Calculations on PtSe₂Te₂Zr [P3m1] with LAK yield a density of electronic states g(E) within roughly 0.2 eV on either side of the Fermi level of 0.150 states/eV per atom.
With TASK, we obtain for AuCuO₄Rb₂ [Amm2] a CBM effective mass of 2.36 m₀.
With rVV10, we obtain for W2TiMoTe8 [P-6m2] (-0.75% uniaxial strain along [11-20]) a density of electronic states g(E) within roughly 0.4 eV on either side of the Fermi level of 0.327 states/eV per atom, an energy relative to the unstrained structure of 0.391 meV/atom and a longitudinal stress in uniaxial tension (+) or compression (−) of -0.629 GPa.
With PET-OMat-S (machine-learned potential), we obtain for AsGaInP [P4̄m2] a softest optical mode frequency at q = 0 (negative if unstable) of 51.25 cm-1.
With PET-MAD-S 1.6 (machine-learned potential), we obtain for IrLaSr [P3m1] a Voigt–Reuss–Hill shear modulus of 10.76 GPa, a VRH Young's modulus of 28.56 GPa, an elastic stiffness coefficient c11 of 52.14 GPa, an elastic stiffness coefficient c12 of 26.65 GPa, an elastic stiffness coefficient c13 of 14.37 GPa and an elastic stiffness coefficient c33 of 39.11 GPa.
With DFT-PBEsol, we obtain for Ba₂PbSSe₃Sn [Pm] (uniaxially strained by -1% along [001]) a ⟨ε_⊥⟩ of 0.327 %.
Calculations on KO₄Se [P1̄] with PBEsol+D3 (remark: doubtful: it includes the strain energy of another functional's geometry) yield an E_f of -1.04 eV/atom.
With BEEF-vdW, we obtain for InGa2Al3Sb6 [P3m1] an atomic volume of 31.7 Å3/atom.
With DFT-PBEsol, we obtain for AlAs₆Ga₅ [C222] a reciprocal of the direction-averaged inverse hole effective mass of 0.098 m₀, a Voigt–Reuss–Hill shear modulus of 42.56 GPa, a VRH Young's modulus of 106.1 GPa, a Poisson's ratio (Voigt–Reuss–Hill average) of 0.247 and an empirical Vickers hardness estimate of 6.426 GPa.
Calculations on Pb₆S₅Se [P3̄m1] with DFT-HSE06 (remark: doubtful) yield a CBM effective mass of 0.16 m₀.
Calculations on GeCu2O4 [C2/c] (-1.2% uniaxial strain along [100]) with DFT-HSE06 yield a net spin moment of 0.00 μ_B/atom.
With r2SCAN+rVV10, we obtain for CdLa₄NiO₄ [Cmmm] a density of electronic states g(E) within roughly 0.4 eV on either side of the Fermi level of 0.456 states/eV per atom.
With DFT-r2SCAN, we obtain for AlCuMg₂S₄ [I4̄2m] a static dielectric constant ε_0 of 7.0.
Calculations on monoclinic As₂Te₃ with HSE06+D3 yield an a of 14.47 Å, a unit-cell parameter b of 3.993 Å, a c of 9.924 Å, a density of 6.199 g/cm³, a mean nearest-neighbor separation of 2.681 Å and a conventional unit cell angle β of 95.33 deg. When it is measured, a = 14.337, b = 4.015, c = 9.887 Å (powder diffraction, on the paper's own axes) and the density is 6 g/cm³ (monoclinic, single crystal, 293 K).
With TPSSh, we obtain for Ga2SiTe [I-42d] (+2% uniaxial strain along [001]) a theoretical bandgap energy of 1.32 eV.
With MACE-MPA-0 (machine-learned potential), we obtain for AlGaN₄Sc₂ [I4̄] a K_0 of 138 GPa.